First-principles data

LDA (VWN) run on rocksalt zinc oxide (Fm-3m) finished: calculated band gap = 0.94 eV [expt.: ZnO (P63mc): band gap = 3.2 eV (bulk)]
GW (G0W0@PBEsol) run on trigonal YAlN2 (P3m1), ε_biax = +1% in the (0001) plane finished: calculated smallest direct gap = 3.224 eV
DFT-LDA run on tetragonal cesium superoxide finished: volume = 20.4 Å³ per atom [expt.: volume = 24.55 Å³/atom (diffraction)]
DFT (PBEsol) run on body-centered cubic rubidium, at p = 4 GPa finished: lattice constant a = 4.658 Å, density = 2.808 g/cm³, mean distance to the nearest neighbour = 4.034 Å, shortest distance from Rb to its first shell of neighbours = 4.034 Å, longest distance from Rb to its first shell of neighbours = 4.034 Å, change in volume = -41.50 % [expt.: Rb (bc cubic, Im-3m) at ambient pressure: density = 1.53 g/cm³ (293 K); Rb (bcc, Im-3m) at ambient pressure: a = 5.63 Å]
MACE-MPA-0 (machine-learned potential) run on tetragonal Ta3Ru2Al (P4/mmm) finished: elastic constant C44 = 81.19 GPa, Poisson's ratio (Hill average) = 0.319, longitudinal speed of sound in a polycrystal = 4.723 km/s, transverse speed of sound in a polycrystal = 2.434 km/s, elastic Debye temperature = 319.4 K
PBE0@PBE run on sphalerite zinc selenide finished: calculated smallest direct gap = 3.072 eV [expt.: band gap = 2.58 eV (sphalerite, at Γ)]
r2SCAN meta-GGA run on LiAg2Si (Fm-3m) finished: density of states within about 0.2 eV of the Fermi level = 0.235 states/eV per atom, mean Fermi velocity = 11.29 10⁵ m/s
DFT-LDA run on tetragonal ordered NaMg0.25Zn0.75As (I-42m) finished: mean electron mass = 0.06 electron masses
DFT (PBEsol) run on cubic Zr3ScN4 (Pm-3m) finished: transverse speed of sound in a polycrystal = 4.993 km/s, elastic Debye temperature = 726.9 K
DFT-LDA run on tetragonal NbRuNiSi2 (I-4m2) finished: energy of formation = -0.54 eV per atom
HSE06 hybrid DFT run on MgAgAs-type hafnium nickel tin, ε_biax = +3.6% in the (001) plane finished: calculated smallest direct gap = 1.244 eV
SevenNet-l3i5+D3(BJ) (machine-learned potential) run on trigonal HfSiC2 (P3m1), ε_biax = -0.8% in the (0001) plane finished: volume = 13.2 Å³ per atom
PET-OMAD-S (machine-learned potential) run on tetragonal Ga3N2As (I-4m2) finished: elastic constant C44 = 77.70 GPa, Poisson's ratio (Hill average) = 0.316, Vickers hardness (empirical estimate) = 7.812 GPa, longitudinal speed of sound in a polycrystal = 5.686 km/s, transverse speed of sound in a polycrystal = 2.951 km/s, elastic Debye temperature = 402.9 K
PET-OMAD-S (machine-learned potential) run on cubic ZrZn (Pm-3m) (remark: without LO-TO splitting) finished: top optical phonon = 179 cm⁻¹
r2SCAN meta-GGA run on gamma-MoC (P-6m2) finished: resistivity times mean free path, ρλ (in the basal plane) = 16.15 10⁻¹⁶ Ω m², resistivity times mean free path, ρλ (along c) = 20.09 10⁻¹⁶ Ω m²
DFT (PBE) run on cubic platinum (Pt) (Fm-3m) finished: density of states within about 0.2 eV of the Fermi level = 1.893 states/eV per atom, mean Fermi velocity = 4.093 10⁵ m/s, Drude plasma energy (mean over directions) = 8.513 eV, resistivity times mean free path, ρλ (mean over directions) = 3.584 10⁻¹⁶ Ω m² [expt.: plasma energy = 5.15 eV (Drude fit by eye to infrared optical constants)]